DFT results

1. Mg2CaH6 in P4/mmm, no. 123: TASK calculated smallest direct gap 4.175 eV
2. Bi2SrO4 in C2/m, no. 12, ε_biax = -1.5% in the (100) plane: PBE0+SOC calculated smallest direct gap 4.417 eV
3. calcium thioaluminate in R-3m, no. 166, [1-100], [0001] shear strain component = +1.5%: HSE06+D3 calculated smallest direct gap 2.783 eV, energy relative to the unstrained cell 0.157 meV/atom, shear stress 0.153 GPa; vs lab value: CaAl2S4 (Fddd): optical gap = 4.83 eV (at 13 K, by optical absorption, on a single crystal)
4. Ba2SeH2 in P-3m1, no. 164, pressure: 8 GPa: DD-r2SCANH calculated smallest direct gap 3.493 eV
5. dipotassium disulfide in Immm, no. 71: B1WC calculated smallest direct gap 3.016 eV
6. GaLaSe2 in Pmn21, no. 31: TASK calculated smallest direct gap 2.365 eV
7. ordered Hf0.5Ti0.5O2 in Pmn21, no. 31: HSEsol calculated smallest direct gap 3.007 eV
8. Zn3CdMg2S6 in P3m1, no. 156: HSE06 calculated smallest direct gap 3.103 eV
9. PbSi7C8 in F-43m, no. 216: PBEsol+D3(BJ) calculated smallest direct gap 1.496 eV
10. SnBaS3 in C2/m, no. 12: HSEsol calculated smallest direct gap 1.566 eV
11. Rb2Cu2HfS4 in C222, +3% uniaxial strain along [001], other dimensions held: r2SCAN calculated smallest direct gap 2.583 eV
12. TlSbF4 in C2, -1% biaxial strain in the (001) plane: HSE06 calculated smallest direct gap 5.484 eV
13. Bi2SSeTe in P21/m, no. 11: LDA calculated smallest direct gap 0.487 eV
14. w-boron nitride, ε_biax = +0.5% in the (11-20) plane: revM11 calculated smallest direct gap 15.51 eV; vs lab value: BN (hexagonal (h-BN), P63/mmc): smallest direct gap = 6.4 eV (film, 300 K, photocurrent spectroscopy)
15. rhombohedral BaTiO3 in R3m: HISS calculated smallest direct gap 5.049 eV; vs lab value: BaTiO3 (tetragonal, P4mm): smallest direct gap = 3.13 eV (single crystal, 298 K, from k^2 extrapolation, optical absorption edge)
16. trilithium nitride in Pm-3m, no. 221, uniaxial [001] strain of +2%: HSE06 calculated smallest direct gap 2.473 eV